When SrCoO3 (Pm-3m) is measured, the net moment is 0.5 μB/atom (on a bulk sample). Calculations on SrCoO3 in I4/mmm with DFT-r2SCAN yield a net magnetization of 0.60 μB per atom. Calculations on TaSiSb in P4/nmm with DFT-r2SCAN yield a net magnetization of 0.00 μB per atom. Calculations on NaTaKr2Cl6 in Fm-3m with r²SCAN+rVV10 yield a net magnetization of 0.00 μB per atom. With r²SCAN+rVV10, we obtain for LiLaGeS4 in Ama2 a net magnetization of 0.00 μB per atom. Calculations on LaF3 in P63/mmc with DFT-PBEsol yield a net magnetization of 0.00 μB per atom. Calculations on TbPd2PtSi in P4mm with DFT-r2SCAN (remark: 4f moments left out) yield a net magnetization of 0.00 μB per atom. Calculations on RbTlI3Br in I4mm with DFT-r2SCAN yield a net magnetization of 0.00 μB per atom. With r²SCAN+rVV10, we obtain for TlInAs2 in P-4m2 a net magnetization of 0.00 μB per atom. With LAK, we obtain for NaMg4AlP4 in C2/m a net magnetization of 0.00 μB per atom. With DFT-HSE06, we obtain for CaZnSn in F-43m a net magnetization of 0.00 μB per atom. With DFT-r2SCAN, we obtain for LiBO2 in R-3c a net magnetization of 0.00 μB per atom. Calculations on Pt2B in P-3m1 with DFT-PBE yield a net magnetization of 0.00 μB per atom. With r²SCAN+rVV10, we obtain for LiScMg2Sn2 in P-4m2 a net magnetization of 0.00 μB per atom. Calculations on PdGa2Br8 in C2/m with r²SCAN+rVV10 yield a net magnetization of 0.00 μB per atom. With DFT-r2SCAN, we obtain for PbHfO3 in Ima2 a net magnetization of 0.00 μB per atom. Calculations on TaVC2 in R-3m with DFT-PBEsol yield a net magnetization of 0.00 μB per atom. With DFT-r2SCAN, we obtain for RbIrPbH6 in R3m a net magnetization of 0.00 μB per atom. Calculations on BaBi2Sb in P4/mmm with r²SCAN+rVV10 yield a net magnetization of 0.00 μB per atom. Calculations on HOF in P212121 with r²SCAN+rVV10 yield a net magnetization of 0.00 μB per atom. With r²SCAN+rVV10, we obtain for CeCl2F2 in I4/mmm a net magnetization of 0.00 μB per atom. Experimentally, MnB (Cmcm) has a saturation moment per atom of 0.77 μB (10 K, vibrating-sample magnetometry). Calculations on MnB in Cmcm with DFT-r2SCAN yield a net magnetization of 1.04 μB per atom. Calculations on NaCaPt2P2 in P-6m2 with r²SCAN+rVV10 yield a net magnetization of 0.00 μB per atom. Calculations on LiMgNiIn in F-43m with DFT-r2SCAN yield a net magnetization of 0.00 μB per atom. Calculations on NbFeB in P-62m with DFT-PBEsol (remark: the magnetic order is undecided) yield a net magnetization of 0.02 μB per atom. With DFT-r2SCAN, we obtain for Na2SrHgSb2 in Pmc21 a net magnetization of 0.00 μB per atom. Calculations on Hf3F11 in C2 with DFT-r2SCAN yield a net magnetization of 0.00 μB per atom. Calculations on YbGa2 in P6/mmm with DFT-r2SCAN yield a net magnetization of 0.00 μB per atom. With DFT-r2SCAN, we obtain for Al4Sb2O9 in Pbam a net magnetization of 0.00 μB per atom. Calculations on Bi2GeI2 in R-3m with optB86b-vdW yield a net magnetization of 0.00 μB per atom. Calculations on Li5Ir2PdPt2 in Amm2 with r²SCAN+rVV10 yield a net magnetization of 0.00 μB per atom. With DFT-r2SCAN, we obtain for NaSbO2 in P21 a net magnetization of 0.00 μB per atom. Calculations on PtCuIn3Sn in R3m with r²SCAN+rVV10 yield a net magnetization of 0.00 μB per atom.